crystal	space group	case	method	remark	result	measured
monoclinic ordered Cd0.75Zn0.25Se	#6	[100] axis strained uniaxially by +1.6%	r2SCAN	-	cell length a 7.076 Å; lattice parameter b 4.219 Å; length of lattice vector c 7.353 Å; ρ 5.436 g/cc; mean nearest-neighbor separation 2.563 Å; minimum first-shell distance around Zn 2.471 Å	-
monoclinic InGa2N3	#8	-1% (100) biaxial strain	PBE	-	cell length a 12.35 Å; lattice parameter b 3.295 Å; length of lattice vector c 7.905 Å; ρ 6.324 g/cc; mean nearest-neighbor separation 1.991 Å; minimum first-shell distance around N 1.938 Å	-
monoclinic NaNi2P2O8	#14	-	PBE+U	-	cell length a 4.956 Å; lattice parameter b 10.24 Å; length of lattice vector c 7.613 Å; interaxial angle β in the conventional cell 128.9 degrees	-
hexagonal Sc2AlP3	#187	at 5 GPa	r2SCAN	-	cell length a 3.621 Å; length of lattice vector c 9.251 Å; ρ 3.316 g/cc; mean nearest-neighbor separation 2.584 Å	-
monoclinic Ti3NiSi4	#6	+1% (001) biaxial strain	PBEsol	-	cell length a 4.990 Å; lattice parameter b 3.907 Å; length of lattice vector c 5.819 Å; ρ 4.745 g/cc; mean nearest-neighbor separation 2.439 Å; minimum first-shell distance around Ti 2.507 Å	-
rhombohedral Ti2NbVN4	#160	+1.5% (10-10) biaxial strain	PBEsol	-	cell length a 2.964 Å; length of lattice vector c 29.77 Å; ρ 6.417 g/cc; mean nearest-neighbor separation 2.088 Å; minimum first-shell distance around N 2.047 Å; first-shell N bond distance (max.) 2.203 Å	-
WGeSi	I4mm	-2% biaxial strain in the (001) plane	PBEsol	-	cell length a 3.188 Å; length of lattice vector c 8.076 Å; ρ 11.52 g/cc; mean nearest-neighbor separation 2.607 Å; minimum first-shell distance around W 2.592 Å; first-shell W bond distance (max.) 2.759 Å	-
monoclinic Zn3SSeTe	#8	[010] axis strained uniaxially by -2.4%	PBE	-	cell length a 13.58 Å; lattice parameter b 3.993 Å; length of lattice vector c 5.835 Å; ρ 5.054 g/cc; mean nearest-neighbor separation 2.428 Å; minimum first-shell distance around Zn 2.362 Å	-
monoclinic ordered Rb0.4K0.6Cl	#12	+2.4% (010) biaxial strain	PBEsol	-	cell length a 16.48 Å; lattice parameter b 5.244 Å; length of lattice vector c 6.744 Å; ρ 2.757 g/cc; mean nearest-neighbor separation 3.248 Å; minimum first-shell distance around Rb 3.302 Å	-
rhombohedral Fe5NiO8	#166	-	PBE	not the ground state	cell length a 5.960 Å; length of lattice vector c 14.67 Å; ρ 5.144 g/cc; mean nearest-neighbor separation 1.961 Å	-
AgCu4	C2/m	-	r2SCAN	-	cell length a 8.761 Å; lattice parameter b 2.680 Å; length of lattice vector c 6.429 Å; ρ 9.470 g/cc; mean nearest-neighbor separation 2.517 Å; interaxial angle β in the conventional cell 122.7 degrees	-
monoclinic ordered Si1.5Ge1.5N4	#6	+1% (001) biaxial strain	PBE	-	cell length a 7.945 Å; lattice parameter b 3.044 Å; length of lattice vector c 7.873 Å; ρ 4.177 g/cc; mean nearest-neighbor separation 1.777 Å; minimum first-shell distance around Ge 1.830 Å	-
VSnSe4	-	sheet	PBE	-	cell length a 3.551 Å; lattice parameter b 6.662 Å; mean nearest-neighbor separation 2.559 Å; distance between the outermost atomic planes 3.133 Å	-
monoclinic Sc2In2Al3N7	#8	-1.5% (001) biaxial strain	PBEsol	doubtful: the cells may differ in a second way, such as a distortion that only some of them made, so their differences needn't come from the stated change	cell length a 9.533 Å; length of lattice vector c 7.380 Å; ρ 5.529 g/cc; mean nearest-neighbor separation 2.018 Å; minimum first-shell distance around In 2.165 Å; first-shell In bond distance (max.) 2.759 Å	-
cubic barium titanate	-	at 2 GPa	PBE	-	cell length a 4.017 Å; ρ 5.974 g/cc; mean nearest-neighbor separation 2.175 Å; minimum first-shell distance around Ba 2.840 Å; first-shell Ba bond distance (max.) 2.840 Å; (V − V_0)/V_0 -1.197 %	BaTiO3 (cubic perovskite, Pm-3m) at ambient pressure: a = 4 Å (high-temperature paraelectric phase); BaTiO3 (cubic, Pm-3m) at ambient pressure: density 6.02 g/cm³
monoclinic Nb6CP5	#10	at 9 GPa	PBEsol	-	cell length a 6.025 Å; lattice parameter b 3.358 Å; length of lattice vector c 8.597 Å; ρ 6.916 g/cc; mean nearest-neighbor separation 2.340 Å; minimum first-shell distance around C 2.137 Å	-
trigonal Cd2HgF6	#164	-1.5% (0001) biaxial strain	r2SCAN	-	cell length a 3.799 Å; length of lattice vector c 9.670 Å; ρ 7.411 g/cc; mean nearest-neighbor separation 2.342 Å; minimum first-shell distance around Cd 2.329 Å; first-shell Cd bond distance (max.) 2.377 Å	-
filled skutterudite CeRu4P12	-	-	LDA	-	cell length a 7.969 Å; ρ 6.011 g/cc; mean nearest-neighbor separation 2.354 Å	a = 8.042 Å (polycrystal, X-ray diffraction)
orthorhombic ZnSiN2	Pna21	+2% biaxial strain in the (010) plane	PBE	-	cell length a 5.389 Å; lattice parameter b 6.232 Å; length of lattice vector c 5.174 Å; ρ 4.644 g/cc; mean nearest-neighbor separation 1.837 Å; minimum first-shell distance around N 1.757 Å	ZnSiN2 (Pna21): a = 5.246, b = 6.28, c = 5.022 Å (powder XRD, on the paper's own axes)
tetragonal BaFe9Ge2	#141	-	PBE	-	cell length a 10.36 Å; length of lattice vector c 6.418 Å	-
trigonal ordered AlSe0.75S0.25	#156	-1.5% (0001) biaxial strain	PBE+D3(BJ)	-	cell length a 3.629 Å; length of lattice vector c 16.25 Å; ρ 3.378 g/cc; mean nearest-neighbor separation 2.402 Å; minimum first-shell distance around S 2.335 Å; first-shell S bond distance (max.) 2.335 Å	-
orthorhombic NbMoRuCo	#47	-	PBEsol	-	cell length a 3.691 Å; lattice parameter b 3.850 Å; length of lattice vector c 3.929 Å; ρ 10.38 g/cc; mean nearest-neighbor separation 2.667 Å	-
Ta4WTiC6	C2/m	+2.4% biaxial strain in the (100) plane	r2SCAN	-	cell length a 5.360 Å; lattice parameter b 9.621 Å; length of lattice vector c 5.555 Å; ρ 12.69 g/cc; mean nearest-neighbor separation 2.222 Å; minimum first-shell distance around W 2.233 Å	-
orthorhombic TaNbAsP	#25	-1.5% (001) biaxial strain	r2SCAN	-	cell length a 3.334 Å; lattice parameter b 3.344 Å; length of lattice vector c 11.77 Å; ρ 9.617 g/cc; mean nearest-neighbor separation 2.548 Å; minimum first-shell distance around As 2.578 Å	-